{"formula": "ordered Sr0.5Ca0.5O", "sg": "No. 166", "case": "-2% biaxial strain in the (0001) plane", "xc": "r2SCANh", "computed E_gap [eV]": 4.67}
{"formula": "V11Mo", "sg": "Immm", "case": "-0.75% uniaxial strain along [010]", "xc": "DFT-r2SCAN", "computed E_gap [eV]": 0.00}
{"formula": "Mg3SnSi2O8", "sg": "No. 12", "case": "+1% biaxial strain in the (100) plane", "xc": "GW (G0W0 from HSE06)", "computed E_gap [eV]": 4.32}
{"formula": "SrIn2O4", "sg": "No. 40", "case": "+0.75% biaxial strain in the (001) plane", "xc": "mBJ", "computed E_gap [eV]": 3.30, "observed": "unstrained SrIn2O4 (tunnel structure, Pnma): band gap = 3.6 eV"}
{"formula": "NSe", "sg": "P21/c", "xc": "AK13", "computed E_gap [eV]": 1.44}
{"formula": "Al4SnSb2Se", "sg": "No. 121", "case": "on the lattice of Ga4SnSb2Se", "xc": "DFT-r2SCAN", "computed E_gap [eV]": 1.27}
{"formula": "IrB", "sg": "Cmcm", "xc": "HSEsol", "computed E_gap [eV]": 0.00}
{"formula": "tetragonal YC2", "sg": "I4/mmm", "case": "+5.4% shear strain between [100] and [001]", "xc": "HISS", "computed E_gap [eV]": 0.00, "observed": "unstrained YC2 (I4/mmm): band gap = 0 eV (a metal, no gap)"}
{"formula": "TiW2CrN4", "sg": "P3m1", "xc": "optPBE-vdW", "computed E_gap [eV]": 0.00}
{"formula": "Ag2TaNbO6", "sg": "R3", "xc": "GW (G0W0 from r2SCAN)", "computed E_gap [eV]": 3.41}
{"formula": "Pt3O4", "sg": "No. 223", "case": "-0.5% uniaxial strain along [001]", "xc": "DFT-PBEsol", "computed E_gap [eV]": 0.00}
{"formula": "MnTe5", "sg": "No. 65", "xc": "DFT-HSE06", "remark": "not the ground state", "computed E_gap [eV]": 0.00}